First-principles data

tetragonal ZnHgMg2S4 [I-42m] by r2SCAN => calculated minimum direct energy gap 2.18 eV, calculated E_g (with SOC) 2.17 eV
monoclinic AgAlS2O8 [C2/m] by r2SCAN => calculated minimum direct energy gap 4.34 eV
tetragonal AlTlSe2 [I4/mcm] by r2SCAN+rVV10 => calculated minimum direct energy gap 0.84 eV, calculated E_g (with SOC) 0.61 eV
LiLa2FeO6 [R-3] by r2SCAN+U => calculated minimum direct energy gap 1.88 eV
hexagonal Cs3B6H12Se4Br [P63mc] by r2SCAN => calculated minimum direct energy gap 5.05 eV
Sb2Te2Se [R3m] by r2SCAN+rVV10 => calculated minimum direct energy gap 0.53 eV, calculated E_g (with SOC) 0.16 eV [experimental value: Sb2Te2Se (R-3m): band gap 0.34 eV (296 K, optical transmission); Sb2Te2Se (alloy, R-3m): band gap 0.42 eV (98 K, FTIR)]
monoclinic SrCrAs2O8 [C2/m] by r2SCAN+U => calculated minimum direct energy gap 0.76 eV
dehydrated dioptase (copper(II) metasilicate) by r2SCAN => calculated minimum direct energy gap 1.84 eV [experimental value: band gap 3.52 eV (dehydrated dioptase, powder, 300 K, UV-VIS reflectance)]
trigonal V2MnBaK2O8 [P-3m1] by r2SCAN+U => calculated minimum direct energy gap 3.15 eV
triclinic NbLi8O6 [P-1] by r2SCAN => calculated minimum direct energy gap 0.79 eV
Bi4SnSe7 [P-3m1] by r2SCAN+rVV10 => calculated minimum direct energy gap 0.56 eV, calculated E_g (with SOC) 0.00 eV
rhombohedral Sb2Se2S [R3m] by r2SCAN+rVV10 => calculated minimum direct energy gap 0.52 eV, calculated E_g (with SOC) 0.39 eV [experimental value: Sb2Se2S (alloy, Pnma): band gap 1.25 eV (nanostructure, optical absorption)]